DFT results

## Cd3SbCl3 (Pm)
MS-PBEl results
formation energy: -0.66 eV/atom

## SnW2S8 (tin tungsten sulfide) (P-3m1)
SOGGA results
remark: doubtful: it includes the strain energy of another functional's geometry
formation energy: -0.02 eV/atom

## Ba-Bi compound BaBi2 (C2/m)
r²SCAN+SOC results
formation energy: -0.73 eV/atom

## Au6InGe (gold indium germanide) (I4/mmm)
SevenNet-0 (machine-learned potential) results
formation energy: -0.04 eV/atom

## CO2 (Pbcn)
HSE06 hybrid DFT results
remark: doubtful: it includes the strain energy of another functional's geometry
formation energy: -1.32 eV/atom

## Ta2W5 (R-3m)
optB88-vdW results
formation energy: -0.10 eV/atom

## BaNiPb3 (I4mm)
SevenNet-l3i5 (machine-learned potential) results
formation energy: -0.29 eV/atom

## SnMo3Se2Te6 (P3m1)
MACE-MPA-0 (machine-learned potential) results
remark: doubtful: it includes the strain energy of another functional's geometry
formation energy: -0.25 eV/atom

## CaNb2O6 (calcium niobium oxide) (C2/m)
r2SCAN meta-GGA results
formation energy: -3.17 eV/atom
experiment: CaNb2O6 (Pbcn): formation enthalpy = -2664 kJ/mol (powder, 298.15 K)

## CaMgMn4O10 (Amm2)
r²SCAN+rVV10 results
remark: not the ground state; doubtful: it includes the strain energy of another functional's geometry
formation energy: -2.08 eV/atom

## CdHgSeTe (P4/nmm)
PET-MAD-S 1.6 (machine-learned potential) results
formation energy: -0.34 eV/atom

## YInCl6 (C2/c)
r²SCAN+D3(BJ) results
formation energy: -2.04 eV/atom

## SrCdW2O8 (strontium cadmium tungsten oxide) (I-4)
HSE06 hybrid DFT results
formation energy: -2.25 eV/atom

## ZnAg2SiTe3S (P1)
PET-OMat-S (machine-learned potential) results
formation energy: -0.25 eV/atom

## UIrSb (F-43m)
r2SCAN meta-GGA results
formation energy: -0.67 eV/atom

## BiSbSe3 (C2/m)
PET-OMAD-S (machine-learned potential) results
remark: doubtful: it relaxed to a cell whose proportions differ from the given one's by over 8%
formation energy: -0.01 eV/atom

## Ti-Fe-Pb compound TiFePb (P63/mmc)
SCAN+rVV10 results
remark: not the ground state; doubtful: it includes the strain energy of another functional's geometry
formation energy: 0.07 eV/atom

## Mn-Au-Al compound Mn4AuAl5 (P4/mmm)
PET-OMat-S (machine-learned potential) results
formation energy: -0.30 eV/atom

## Bi12HfO20 (bismuth hafnium oxide) (I23)
r2SCAN meta-GGA results
formation energy: -1.53 eV/atom

## PbZn4S3Se2 (I-4m2)
DFT (PBEsol) results
formation energy: -0.62 eV/atom

## Sr2PdH4 (strontium palladium hydride) (I4/mmm)
rSCAN results
formation energy: -0.63 eV/atom

## Be3ZnS2Te2 (P3m1)
DFT (PBEsol) results
formation energy: -0.54 eV/atom

## SbBSe (R-3m)
MS-B86bl results
remark: doubtful: it includes the strain energy of another functional's geometry
formation energy: 0.48 eV/atom

## AgC4As3 (Ima2)
DFT-LDA results
remark: doubtful: it includes the strain energy of another functional's geometry
formation energy: 0.86 eV/atom